Calculated properties

## B3O4F (P21)
DFT-r2SCAN results
average volume per atom: 7.7 Å^3/atom

## CsNiO2 (I-42d)
r²SCAN+U results
average volume per atom: 17.6 Å^3/atom

## Pd3Ti2 (Cmcm, orthorhombic)
DFT-PBE results
average volume per atom: 15.7 Å^3/atom
experiment: volume = 15.33 Å³/atom (diffraction)

## cobalt(II) iodide (C2, monoclinic)
r²SCAN+U results
average volume per atom: 68.0 Å^3/atom

## LaAsTe (Pnma, orthorhombic)
r²SCAN+rVV10 results
average volume per atom: 28.5 Å^3/atom
experiment: volume = 28.05 Å³/atom (153 K, diffraction)

## potassium magnesium carbonate (R-3m, rhombohedral)
PBE0 results
average volume per atom: 12.2 Å^3/atom

## ThCrN3 (P4mm, tetragonal)
DFT-r2SCAN results
average volume per atom: 12.4 Å^3/atom

## Rb2SiO3 (Cmcm)
DFT-PBE results
average volume per atom: 19.1 Å^3/atom
experiment: Rb2SiO3 (P21/c): volume = 19.01 Å³/atom (diffraction)